First-principles data

formula  symmetry  case  measured  method  result
Pb₂FeTaO₆ (lead iron tantalate)  #225  ferromagnetic (111) sheets with alternating magnetization  Pb2FeTaO6 (alloy, R3m): ordered moment = 3.08 μB (for Fe, 10 K, neutron powder diffraction)  HSE  maximum local spin moment 4.073 Bohr magnetons
Fe₂IrPd  #123  (001) biaxial strain, ε = -1.6%  -  GGA-PBE  maximum local spin moment 2.810 Bohr magnetons; E_strain 5.851 meV per atom; average in-plane normal stress (+ tensile, − compressive) -4.342 GPa
InNiZrF₇  #63  -  -  PBE+U  maximum local spin moment 1.860 Bohr magnetons
MgNiO₂  #166  -  -  GGA-PBE  maximum local spin moment 1.581 Bohr magnetons
BaPd3NiC  Pnma  -  -  GGA-PBE  maximum local spin moment 0.000 Bohr magnetons
EuPd₂As₂  #123  -  -  PBE+U  maximum local spin moment 6.725 Bohr magnetons
CaCo₆B₄  #191  -  -  GGA-PBE  maximum local spin moment 0.130 Bohr magnetons
SbVAs₂Cl₂  #187  -  -  LAK  maximum local spin moment 0.803 Bohr magnetons
ilmenite-type MnNiO₃  #148  -  ordered moment = 2.2 μB (for Mn, neutron diffraction)  GGA-PBEsol  maximum local spin moment 2.446 Bohr magnetons
Co₆SiBi₄  #194  -  -  GGA-PBE  maximum local spin moment 0.000 Bohr magnetons
Mn3ZnF8  P-42m  -1.2% uniaxial strain along [001]  -  GGA-PBEsol  maximum local spin moment 4.467 Bohr magnetons; E_strain 0.858 meV per atom; σ_uniaxial (tensile > 0) -1.588 GPa
LiFeC2O6  R32  -  -  GGA-PBE  maximum local spin moment 4.023 Bohr magnetons
LuFe2O4  C2/m  -2% biaxial strain in the (001) plane  -  PW91  maximum local spin moment 3.610 Bohr magnetons
FeTe (iron(II) telluride)  -  isolated sheet  -  HSE  maximum local spin moment 2.932 Bohr magnetons
CaTiCl₅  #15  -  -  GGA-PBEsol  maximum local spin moment 0.761 Bohr magnetons
VS₂ (vanadium disulfide)  -  isolated sheet, in the NbS₂ lattice  -  GGA-PBEsol  maximum local spin moment 0.709 Bohr magnetons